| formula | space group | system | theory | average volume per atom [Å3/atom] | measured |
|---|---|---|---|---|---|
| K4PdPtS4 | Cm | - | HSE06 hybrid DFT | 25.1 | - |
| TiMo2Cu intermetallic | F-43m | - | DFT (PBEsol) | 14.5 | - |
| trigonal barium silicide | - | - | HSE03 | 25.3 | volume = 25.20 Å³/atom (diffraction) |
| titanium vanadium tantalum silicide TiV2TaSi4 | Pmm2 | - | DFT (PBEsol) | 14.0 | - |
| Rb2CuAgZn2Se4 | C2/m | -1.6% uniaxial strain along [100] | DFT (PBEsol) | 25.7 | - |
| Li2PtGa intermetallic | F-43m | - | DFT (PBEsol) | 13.4 | volume = 13.97 Å³/atom (diffraction) |
| AgAl7 | P2/m | - | DFT (PBEsol) | 16.2 | - |
| TeSe3O8 | Ama2 | - | r²SCAN+rVV10+SOC | 14.9 | - |
| ruthenium(VIII) oxide | C2/c | at 6 GPa | rVV10 | 12.4 | - |
| nickel zirconium oxide NiZrO3 | R-3 | - | MACE-MPA-0 (machine-learned potential) | 11.8 | - |
| Y4P3Se | I4/mmm | - | SevenNet-0 (machine-learned potential) | 23.3 | - |
| hafnium gallium oxide Hf2GaO | R3m | - | HSE06 hybrid DFT | 15.4 | - |